Simulation summary

At the r2SCAN meta-GGA level, BaZn4GeSi2 (space group P4/mmm) shows a calculated bandgap of 0.00 eV. At the HSE06 hybrid DFT level, monoclinic ZrGe2S2Se4 (space group C2) (on the lattice of ZrHf2S2Se4) (remark: doubtful) shows a calculated bandgap of 0.46 eV. At the GGA-PBEsol level, triclinic Ag2CdGeSe2S2 (space group P1) shows a calculated bandgap of 0.37 eV. At the CAM-B3LYP level, Cs2Na3LiAsP (space group Pm) shows a calculated bandgap of 3.35 eV. When unstrained Nb3B4 (Immm) is measured, the band gap is 0 eV (metallic, no gap). At the r2SCAN+SOC level, orthorhombic Nb3B4 (space group Immm) (+4.5% shear strain between [010] and [001]) shows a calculated bandgap of 0.00 eV. According to B1WC, In3GaSe2S2 (space group Cm) (at 3 GPa) has a calculated bandgap of 1.49 eV. At the MGGAC level, orthorhombic Sn2CN4 (space group Aea2) shows a calculated bandgap of 2.57 eV. As measured, unstrained VC (NaCl type, Fm-3m) has a band gap of 0 eV (a metal, no gap). According to GGA-PBEsol, rock salt VC (space group Fm-3m) (+3.38% shear strain between [110] and [001]) has a calculated bandgap of 0.00 eV. According to HSE06 hybrid DFT, Zr2Pt2GaAl (space group P-6m2) has a calculated bandgap of 0.00 eV. At the HISS level, Cu2CdSnSSe3 (space group Cm) (+3% uniaxial strain along [010], other dimensions held) shows a calculated bandgap of 1.23 eV. At the GGA-PBEsol level, tetragonal CaLa2InN (space group P4/mmm) shows a calculated bandgap of 0.00 eV. Experiment gives unstrained MgO (Fm-3m) a band gap of 7.67 eV (ground-state structure, not zinc-blende). According to DFT-LDA, MgO (space group R3m) (on the lattice of ZnO) has a calculated bandgap of 3.62 eV. According to MS1, trigonal In4N2PAs (space group P3m1) has a calculated bandgap of 0.00 eV. At the HSE06+D3(BJ) level, tetragonal Nb3Te2 (space group I4/mmm) (+2% biaxial strain in the (001) plane, other dimensions held) shows a calculated bandgap of 0.00 eV. At the r2SCAN+SOC level, orthorhombic Cs2HgCl (space group Cmcm) shows a calculated bandgap of 0.00 eV. At the HSE06 hybrid DFT level, rhombohedral Ra2LaSbO6 (space group R-3) (on the lattice of Ra2LaBiO6) shows a calculated bandgap of 5.06 eV. At the vdW-DF3-opt1 level, monoclinic Cu2Ga2SeSTe2 (space group C2) shows a calculated bandgap of 0.15 eV. At the MGGAC level, In2Al5P3As4 (space group R3m) (-1.5% uniaxial strain along [0001]) shows a calculated bandgap of 2.08 eV. In experiments on Ga3P2Sb (alloy, F-43m), the band gap is 1.65 eV (film). According to DD-r2SCANH, orthorhombic Ga3P2Sb (space group Imm2) has a calculated bandgap of 1.38 eV. According to r2SCAN+rVV10, Sr2RuGa (space group R3m) (+1.5% biaxial strain in the (0001) plane, other dimensions held) has a calculated bandgap of 0.00 eV. At the HSE06+D3 level, trigonal Ca2Al2Se5 (space group P-3m1) (remark: doubtful: two programs disagree under rev-vdW-DF2) shows a calculated bandgap of 1.71 eV. According to LDA+U, orthorhombic Cu2ZnSiSe2Te2 (space group Fmm2) (+2% uniaxial strain along [001]) has a calculated bandgap of 0.19 eV. At the PBE0 level, trigonal YAlN2 (space group P3m1) shows a calculated bandgap of 3.61 eV. At the r2SCAN+D3(BJ)-ATM+SOC level, SrCaMgPBi (space group Cmc21) shows a calculated bandgap of 0.77 eV.